First-principles data

PBEsol predicts that braggite Pt₃PdS₄ has a computed widest gap near the Fermi level of 0.294 eV and a computed gap between filled and empty levels of 0.294 eV.
HSE06 gives a neutral O vacancy (site 6 of 7) in LiTiP2O7 (P21) (44-atom cell) (remark: doubtful) a computed widest gap near the Fermi level of 3.044 eV.
PBEsol gives monoclinic Zn₂STe (Cm, No. 8) (remark: doubtful: it relaxed to a cell whose proportions differ from the given one's by over 8%) a computed widest gap near the Fermi level of 0.209 eV and a computed gap between filled and empty levels of 0.209 eV. As measured, ZnS0.5Te0.5 (alloy) has a band gap of 2.36 eV.
HSE12s gives InAsO4 (Cmcm) a computed widest gap near the Fermi level of 4.104 eV and a computed gap between filled and empty levels of 4.104 eV.
HSE06 predicts that neutral V_Ag (site 1 of 2) in monoclinic SnCdAg₂S₄ (Pm, No. 6) (32-atom cell) has a computed widest gap near the Fermi level of 0.563 eV and a computed gap between filled and empty levels of 0.000 eV.
TPSS predicts that tetragonal TaTl₂KSe₄ (I-42m, No. 121) has a computed widest gap near the Fermi level of 2.296 eV and a computed gap between filled and empty levels of 2.296 eV.
HSE06 predicts that neutral As_Ag in trigonal Ag₂CaSrAs₂ (P-3m1, No. 164) (24-atom cell) has a computed widest gap near the Fermi level of 0.425 eV and a computed gap between filled and empty levels of 0.425 eV.
HISS gives ScIn2N3 (Cc) a computed widest gap near the Fermi level of 2.997 eV and a computed gap between filled and empty levels of 2.997 eV.
r2SCAN predicts that Mn_Fe in langasite-type Fe₃Sr₃Si₂SbO₁₄ (1 in 6) (remark: not the ground state) has a computed widest gap near the Fermi level of 1.042 eV.
HISS predicts that a 2D sheet of PdN₂O₆ has a computed widest gap near the Fermi level of 4.796 eV and a computed gap between filled and empty levels of 4.796 eV.
HSE06+D3(BJ) predicts that As_Se in monoclinic Sb₆S₂Se₂Te₅ (C2/m, No. 12) (16.7% As) has a computed widest gap near the Fermi level of 0.318 eV and a computed gap between filled and empty levels of 0.000 eV.
HSE06 gives S_Cl in rhombohedral CsClF₆ (R-3m, No. 166) (1 in 4) a computed widest gap near the Fermi level of 2.224 eV, a computed gap between filled and empty levels of 0.034 eV, a net spin moment of the cell of 1 μB and a largest spin moment on one atom of 0.151 μB.
HSE06 predicts that trigonal Cd₄Mg₂S₃Se₃ (P3m1, No. 156) has a computed widest gap near the Fermi level of 2.068 eV and a computed gap between filled and empty levels of 2.068 eV.
GW (G0W0@r2SCAN) predicts that monoclinic HPbSeBr (C2/m, No. 12) has a computed widest gap near the Fermi level of 2.547 eV and a computed gap between filled and empty levels of 2.547 eV.
PBEsol predicts that Sc_Y in a sheet of Y₂CI₂ (1 in 14) has a computed widest gap near the Fermi level of 0.354 eV and a computed gap between filled and empty levels of 0.354 eV.
HSE12s predicts that Fe_In (site 1 of 8) in monoclinic In₂PAs (Cm, No. 8) (1 in 16) (remark: doubtful) has a computed widest gap near the Fermi level of 0.692 eV.
PBEsol gives Al_Ga (next to 1 Ga, 1 S and 2 Te) in a sheet of Ga₃TeSeS (5.56% Al) a computed widest gap near the Fermi level of 1.451 eV and a computed gap between filled and empty levels of 1.451 eV.
GW (G0W0@r2SCAN) predicts that Cl_O (site 1 of 3) in monoclinic strontium metaniobate (C2/m, No. 12) (1 in 18) has a computed widest gap near the Fermi level of 3.574 eV and a computed gap between filled and empty levels of 2.016 eV. Measurements on undoped SrNb2O6 (P21/c) find a band gap of 4.18 eV (powder, UV-vis diffuse reflectance absorption edge).
HLE17 predicts that Sb_S in triclinic SnCsTe₂S (P-1, No. 2) (1 in 6) has a computed widest gap near the Fermi level of 0.350 eV and a computed gap between filled and empty levels of 0.000 eV.
LDA gives a 2D sheet of MgCaSbI a computed widest gap near the Fermi level of 1.498 eV and a computed gap between filled and empty levels of 1.498 eV.
r2SCAN predicts that MgPbSSe (P-6m2) has a computed widest gap near the Fermi level of 1.036 eV and a computed gap between filled and empty levels of 1.036 eV.
HSE06 predicts that Gd_Ba in rock salt barium oxide (Fm-3m, No. 225) (1 in 16) has a computed widest gap near the Fermi level of 3.108 eV and a computed gap between filled and empty levels of 0.000 eV. Experimentally, undoped BaO (rocksalt, Fm-3m) has a band gap of 4.0 eV.
HSE06 gives neutral Liᵢ in orthorhombic Ga₃AsSb₂ (Pmm2, No. 25) (24-atom cell) a computed widest gap near the Fermi level of 0.572 eV and a computed gap between filled and empty levels of 0.000 eV.
PBE0 predicts that a neutral O interstitial in SnSi11 (P31m) (36-atom cell) has a computed widest gap near the Fermi level of 1.730 eV and a computed gap between filled and empty levels of 1.730 eV.
LDA+U gives Bi_Zn (site 2 of 3) in monoclinic Mo₂Zn₃O₉ (P2₁/m, No. 11) (1 in 6) a computed widest gap near the Fermi level of 2.624 eV and a computed gap between filled and empty levels of 0.071 eV.
vdW-DF2 gives monoclinic zirconium trisulfide (P2₁/m, No. 11) a computed widest gap near the Fermi level of 1.200 eV and a computed gap between filled and empty levels of 1.200 eV. When it is measured, the band gap is 2.0 eV (roughly, at an unstated temperature).
HSE06 predicts that Bi substituting for Si in wadsleyite (Mg2SiO4) (Imma) (1 in 4) has a computed widest gap near the Fermi level of 3.081 eV, a computed gap between filled and empty levels of 1.140 eV, a net spin moment of the cell of 1 μB and a largest spin moment on one atom of 0.282 μB. Experimentally, undoped Mg2SiO4 (forsterite, Pnma) has a band gap of 8.4 eV (single crystal).
rev-vdW-DF2 predicts that GeAs2Te4 (R-3m) has a computed widest gap near the Fermi level of 0.316 eV and a computed gap between filled and empty levels of 0.316 eV.
PBEsol gives Se substituting for S in RbTlS2O8 (R32) (1 in 8) a computed widest gap near the Fermi level of 2.137 eV and a computed gap between filled and empty levels of 2.137 eV.
HSE06 predicts that monoclinic Al₇GaP₇As (Cm, No. 8) has a computed widest gap near the Fermi level of 2.166 eV and a computed gap between filled and empty levels of 2.166 eV.
HSE06 predicts that Br_I in rhombohedral FrICl₂ (R-3m, No. 166) (1 in 8) has a computed widest gap near the Fermi level of 3.532 eV and a computed gap between filled and empty levels of 3.532 eV.
LAK predicts that Cd_Ga (next to 3 As and 1 P) in monoclinic Al₅Ga₂P₅As₂ (Cm, No. 8) (16.7% Cd) has a computed widest gap near the Fermi level of 1.686 eV and a computed gap between filled and empty levels of 0.000 eV.